Computed values

Cu2TeBr6 (R-3), +2.4% strain applied along the [1-100] axis / HSE06+D3 / wavenumber of the lowest-lying optical phonon at the Brillouin zone centre (negative if imaginary) 39.57 cm^-1
HfTa5C6 (P-3m1) / rSCAN / DOS within ~0.4 eV of E_F 0.281 states/eV per atom
TiWCu (P4/nmm) / optPBE-vdW / DOS within ~0.2 eV of E_F 0.528 states/eV per atom
NaSe (C2/m) / LC-ωPBE / calculated minimum direct energy gap 6.906 eV
AlInGa4P4Sb2 (C2) / HSE06 / maximum zone-centre phonon frequency ω_max of the modelled cell 406.7 cm^-1 / mixing enthalpy with respect to Imm2 InGa2P2Sb and Imm2 AlGa2P2Sb -0.158 meV/atom
MoAlB4 (P6/mmm), ε = -2.4% along [1-100], all other strain components zero / r2SCAN / DOS within ~0.2 eV of E_F 0.351 states/eV per atom / strain energy E_s 9.571 meV/atom / uniaxial stress (tension positive) -15.17 GPa
SrAs2S4 (P1) / optB88-vdW / formation enthalpy -0.84 eV per atom
γ-Nb4N3 (I4/mmm) / WC / DOS within ~0.2 eV of E_F 0.400 states/eV per atom
MoN (P63/mmc) / LDA / volume per atom 9.7 Å^3/atom; vs lab value: MoN (P63mc): volume 10.01 Å³/atom (diffraction)
Pb3SnO6 (R-3), ε = +2% along [11-20], all other strain components zero / HSE06 / calculated minimum direct energy gap 2.268 eV
Zr2NbAu (P4/mmm) / PET-MAD-S 1.6 (machine-learned potential) / wavenumber of the lowest-lying optical phonon at the Brillouin zone centre (negative if imaginary) 97.77 cm^-1
B4AsP3 (Cm) / r2SCAN / bulk modulus K 163 GPa